With hybrid DFT (HSE06), we obtain for Pb₂HfTiO₆ (Pmm2) a computed band gap of 3.43 eV.
With r²SCAN+rVV10, we obtain for NaAlTe2 (P-4m2) a volume of 33.6 Å³ per atom.
Calculations on MnCrWO6 (Pc) with r²SCAN+U yield a volume of 10.6 Å³ per atom.
With an optimally tuned hybrid with spin-orbit coupling, we obtain for delafossite CuGaO₂ (R-3m) a computed band gap of 2.96 eV. In the lab, it shows a band gap of 2.55 eV (powder, optical absorption).